DFT results

## chalcopyrite AgInSe2 (I-42d), +1.6% uniaxial strain along [001]
rSCAN results
calculated energy gap: 0.36 eV
experiment: unstrained AgInSe2 (I-42d): band gap = 1.2 eV

## Zr6Co4AgAu (#139), -0.5% uniaxial strain along [001]
DFT (r2SCAN) results
calculated energy gap: 0.00 eV

## Nb4W2Si3Ge (#74)
HISS results
calculated energy gap: 0.00 eV

## ordered TiSe2.5S0.5 (#6)
r²SCAN+D3(BJ) results
calculated energy gap: 0.18 eV

## BeSc2SiN4 (#121), on the lattice of BeAl2SiN4
DD-r²SCANH results
calculated energy gap: 2.27 eV

## SnTe2 (#186), +1.5% uniaxial strain along [0001]
rev-vdW-DF2 results
calculated energy gap: 0.00 eV

## MoIrCu2Al2 (#42)
hybrid DFT (HSE06) results
calculated energy gap: 0.00 eV

## ordered PbTe0.5Se0.5 (#99)
TM results
calculated energy gap: 0.00 eV
experiment: PbTe0.5Se0.5 (alloy, Fm-3m): band gap = 0.3 eV (300 K, optical gap)